Computed values

GGA-PBEsol run on BaZn4La (F-43m) finished: resistivity ρ at 300 K = 100 uOhm cm
LDA run on BeZn3S2Se2 (Amm2) finished: cell volume per atom = 19 Å³ per atom
GGA-PBEsol run on GaAl3P2Bi2 (R3m) finished: arithmetic mean of the Voigt and Reuss shear moduli = 26.30 GPa, Hill Young's modulus EH = 68.07 GPa, elastic stiffness constant C11 = 90.66 GPa, elastic stiffness constant C12 = 39.76 GPa, elastic stiffness constant C13 = 30.51 GPa, elastic stiffness constant C33 = 113.2 GPa
r2SCAN+SOC run on Nb3N (R-3c) finished: D(E) averaged from about 0.2 eV below to about 0.2 eV above EF = 0.679 states/eV per atom
GGA-PBEsol run on LaZrPd2Sb2 (P-3m1) finished: ρλ along the c-axis = 19.57 10⁻¹⁶ Ω m², Poisson's ratio (Voigt–Reuss–Hill average) = 0.330, vL (polycrystal) = 4.243 km s⁻¹, polycrystalline transverse sound velocity = 2.139 km s⁻¹, elastic-constant Debye temperature TD = 255.4 K
r2SCAN+SOC run on TaTiN2 (P321) finished: formation energy = -1.5 eV atom⁻¹
r²SCAN run on MgGe2S2Se (Immm) finished: formation energy = -0.6 eV atom⁻¹
PET-OMAD-S (machine-learned potential) run on Sr2Lu2Cu2Se3S3 (Cm) finished: arithmetic mean of the Voigt and Reuss shear moduli = 31.78 GPa, Hill Young's modulus EH = 79.89 GPa, Γ-point frequency of the computational cell's topmost phonon branch = 286.2 cm-1, mixing enthalpy with respect to Cmcm SrLuCuSe3 and Cmcm SrLuCuS3 = 0.340 meV atom⁻¹, Poisson's ratio (Voigt–Reuss–Hill average) = 0.257, vL (polycrystal) = 3.936 km s⁻¹
DD-PBE0 run on Sc2MgSe4 (R3m) finished: computed Eg (direct) = 2.399 eV [experimental value: Sc2MgSe4 (Fd-3m): optical gap = 2.3 eV (a weak edge, below a stronger one near 2.8 eV, at 295 K, from a Tauc plot of absorption, on a powder)]
r²SCAN run on ZrSSe (Pnma) (remark: without LO-TO splitting) finished: highest optical phonon frequency at Γ = 307 cm-1
r2SCAN-L run on SrAgSi (P63/mmc), on the lattice of SrCuSi finished: computed band gap = 0.0 eV
PET-MAD-S 1.6 (machine-learned potential) run on ScRh3B2 (P6/mmm), on the lattice of YRh3B2 finished: lowest zone-center optical phonon frequency (negative if imaginary) = 12.96 cm-1
HISS run on gamma′-Ni3Al (Pm-3m), +2.4% biaxial strain in the (110) plane finished: computed band gap = 0.0 eV [experimental value: unstrained Ni3Al (Cu3Au type, Pm-3m): band gap = 0 eV (a metal, no gap)]
GGA-PBEsol run on Al7As5Sb2 (R3m), at 1.5 GPa finished: computed Eg (direct) = 0.681 eV
WC run on V2MoCo9 (P-3m1) (remark: doubtful: it includes the strain energy of another functional's geometry) finished: mixing enthalpy with respect to Pm-3m VCo3 and Pm-3m MoCo3 = -1.001 meV atom⁻¹
HSE run on La2Pd4PtAu3Ag2 (Pm) finished: D(E) averaged from about 0.4 eV below to about 0.4 eV above EF = 0.208 states/eV per atom, mixing enthalpy with respect to Imm2 LaPd2Pt2Ag and Imm2 LaPd2Au2Ag = -10.86 meV atom⁻¹